We ran HSE06@PBE on CsF13P4 (I-4) (-0.75% uniaxial strain along [001]) and found that its theoretical direct band gap is 6.374 eV. We ran DFT-PBEsol on Li2O6TiW (R3) and found that its theoretical direct band gap is 2.916 eV. When Cd8SSeTe6 (Pmm2) (-0.5% biaxial strain in the (100) plane) is calculated with HSE06@PBE, the theoretical direct band gap is 1.188 eV. We ran mBJ on Al7GaN8 (P3m1) (-2.25% biaxial strain in the (0001) plane) and found that its theoretical direct band gap is 4.410 eV. We ran mBJ on Al2O6SrZr (I-42m) (at 5 GPa) and found that its theoretical direct band gap is 3.897 eV. We ran MS2 on a two-dimensional crystal of InSe (+0.75% biaxial strain in its plane) and found that its theoretical direct band gap is 1.970 eV. We ran optB86b-vdW on InS (R3m) (at 1.5 GPa) and found that its theoretical direct band gap is 0.714 eV. When InS (orthorhombic, Pnnm) at ambient pressure is measured, the smallest direct gap is 2.58 eV (single crystal, 10 K, optical absorption). When Ge3N8Si2Zr (C2) (-1.5% biaxial strain in the (001) plane) is calculated with DFT (LDA), the theoretical direct band gap is 1.684 eV. When O4SiZr (I-4m2) is calculated with hybrid DFT (HSE06), the theoretical direct band gap is 5.039 eV. When CLuN (C2/m) is calculated with HSEsol, the theoretical direct band gap is 2.394 eV. We ran HSE06@PBE on BO4P (I222) and found that its theoretical direct band gap is 8.280 eV. We ran vdW-DF-cx on Hf2LaNaO6 (Amm2) (on the lattice of NaLaPb2O6) and found that its theoretical direct band gap is 3.825 eV.